First-principles data

Calculations on MoTa2V (space group P4/mmm, tetragonal) with DFT-r2SCAN yield a volume per atom of 16.2 Å^3/atom.
With DFT-HSE06, we obtain for Na2Cs2PoTe (space group Imma, orthorhombic) a calculated energy gap of 2.40 eV.
Calculations on ordered Hf0.5Zr0.5SSe (space group Cm, monoclinic) (uniaxial strain ∥ [010]: +2%) with rVV10 yield a calculated lowest direct band-gap energy E_dir of 0.684 eV.
With DFT-PBEsol, we obtain for GaP2 (space group Pa-3) (on the lattice of SiP2) an e-ph coupling constant of 0.455 and an electron mean free path at 300 K of 7.568 nm.
With r2SCAN+D3(BJ), we obtain for PbLu2Cl2 (space group R-3m, rhombohedral) a unit cell dimension a of 4.134 Å, a c of 27.60 Å, a density ρ of 7.658 g/cc and an avg. NN distance r_NN of 2.827 Å.
With DFT-PBEsol, we obtain for LuWN3 (space group P21/m) a bulk modulus of 86 GPa.
With DFT-PBEsol, we obtain for SrNiRuGe2 (space group I-4m2) (+1.5% biaxial strain in the (001) plane) (remark: without LO-TO splitting) an ω_max(Γ) of 276 cm-1.
With DFT-HSE06, we obtain for ordered Mg0.75Cd0.25Te (space group P-4m2, tetragonal) a volume per atom of 34.2 Å^3/atom.
With PBEsol+SOC, we obtain for PdCo3Nb2 (space group C2, monoclinic) a DOS within ~0.4 eV of E_F of 1.259 states/eV per atom, a maximum atom-resolved spin moment of 0.938 μB and a largest orbital moment magnitude on any atom of 0.072 μB.
With DFT-r2SCAN, we obtain for PbSrBa2Te3S (space group Pm, monoclinic) a calculated energy gap of 2.32 eV.
Calculations on Ru5CoTa2 (space group I4/mmm, tetragonal) with PET-OMat-S (machine-learned potential) yield a formation energy from the elements of -0.17 eV/atom.
Calculations on Au2AsPS8 (space group C2, monoclinic) with r2SCAN+D3(BJ) (remark: doubtful) yield a static ε_r of 9.8.
Calculations on Al2BP2As (space group I-4m2) (+2% uniaxial strain along [100]) with DFT-PBEsol yield a softest optical mode frequency at q = 0 (negative if unstable) of 93.42 cm-1, an average lattice thermal conductivity at 300 K of 23.65 W/m-K, a phonon thermal conductivity perpendicular to the c-axis at 300 K of 27.88 W/m-K and an orientation-averaged phonon thermal conductivity at 300 K for isotopically pure material of 23.77 W/m-K.
Calculations on TiKO3 (space group C2/m, monoclinic) (keeping the KHfO3 lattice) with MACE-MPA-0 (machine-learned potential) yield a softest optical mode frequency at q = 0 (negative if unstable) of -163.7 cm-1.
With r2SCAN+D3(BJ), we obtain for ScZrY2P2 (space group Immm, orthorhombic) (ε_biax = +1.6% in the (001) plane) a DOS within ~0.2 eV of E_F of 1.073 states/eV per atom, an E_strain of 5.552 meV/atom and a mean in-plane stress σ_∥ (positive = tensile) of 2.645 GPa.
With DFT-PBEsol, we obtain for TaScO4 (space group P21/c, monoclinic) a volume per atom of 11.8 Å^3/atom.
Calculations on Al6Os3Ti2Hf (space group Imm2, orthorhombic) with AM05 yield a formation energy from the elements of -0.49 eV/atom.
Calculations on GaSc2N3 (space group P-3m1, trigonal) (ε_biax = -1% in the (0001) plane) with DFT-r2SCAN yield a calculated lowest direct band-gap energy E_dir of 2.295 eV.
Calculations on Ta2Si3C5 (space group P3m1, trigonal) (uniaxial strain ∥ [0001]: -1.5%) with DFT-HSE06 yield a calculated energy gap of 0.00 eV.
With DFT-r2SCAN, we obtain for CuCaO2 (space group P4/mmm, tetragonal) (ε_biax = +0.8% in the (110) plane) a DOS within ~0.2 eV of E_F of 0.173 states/eV per atom, an average Fermi velocity of 6.813 10⁵ m/s, a ħω_p (directional average) of 4.327 eV, a direction-averaged ρλ of 18.70 10⁻¹⁶ Ω m², an E_strain of 1.332 meV/atom and a mean in-plane stress σ_∥ (positive = tensile) of 2.259 GPa.
With DFT-r2SCAN, we obtain for MoTiGe (space group P4/nmm, tetragonal) a density ρ of 7.769 g/cc, an avg. NN distance r_NN of 2.595 Å, a unit cell dimension a of 3.592 Å, a c of 7.169 Å and a mean distance d_avg of the 5 nearest atoms from the Mo site of 2.625 Å.
Calculations on AuS2Cl (space group C2221, orthorhombic) with r2SCAN+D3(BJ) (remark: doubtful) yield an electron effective mass of 0.94 m_0.
Calculations on HgIn4SeTe2 (space group P2/m, monoclinic) (under 2 GPa) with DFT-r2SCAN yield a unit cell dimension a of 7.158 Å, a lattice constant b of 4.261 Å, a c of 7.530 Å, a density ρ of 7.603 g/cc, an avg. NN distance r_NN of 2.943 Å and a shortest Se–neighbor distance in the first coordination shell of 2.887 Å.
With mBEEF, we obtain for HgSe (space group P42/mnm, tetragonal) a volume per atom of 31.1 Å^3/atom. Measurements on HgSe (F-43m) find a volume of 28.15 Å³/atom (diffraction).
Calculations on CdAg2SiTe4 (space group I-42m, tetragonal) with PET-OMAD-S (machine-learned potential) (remark: without LO-TO splitting) yield an ω_max(Γ) of 340 cm-1.
Calculations on Cs6Au2I3Br (space group C2) with DFT-PBEsol yield a formation energy from the elements of -1.20 eV/atom.
With DFT-HSE06, we obtain for ZnCu2SiS2Te2 (space group C2, monoclinic) (ε_biax = -0.75% in the (001) plane) a volume per atom of 22.1 Å^3/atom.
With DFT-PBEsol, we obtain for ZnNi2Ge (space group P4/mmm, tetragonal) a DOS within ~0.2 eV of E_F of 0.457 states/eV per atom, an average Fermi velocity of 5.671 10⁵ m/s, an arithmetic mean of the Voigt and Reuss shear moduli of 41.39 GPa, a polycrystalline Young's modulus (Hill) of 115.2 GPa, a C11 of 274.2 GPa and a C12 of 85.78 GPa.
With PET-OMat-S (machine-learned potential), we obtain for ordered Hf0.5Ti0.5NiGe2 (space group P4mm, tetragonal) a formation energy from the elements of -0.48 eV/atom.
With DFT-PBEsol, we obtain for ordered La2Se2.75S0.25 (space group Pm, monoclinic) a speed of sound (longitudinal, polycrystalline) of 4.222 km/s, a transverse elastic wave velocity in the polycrystal of 2.291 km/s and an elastic Debye temperature θ_D of 254.2 K.
With DFT-PBEsol, we obtain for NiAgNbTa (space group P4mm, tetragonal) (remark: without LO-TO splitting) an ω_max(Γ) of 212 cm-1.
Calculations on HfAuGa (space group F-43m) (+3% biaxial strain in the (001) plane, other dimensions held) with DFT-r2SCAN yield an E_strain of 30.79 meV/atom and a mean in-plane stress σ_∥ (positive = tensile) of 7.767 GPa.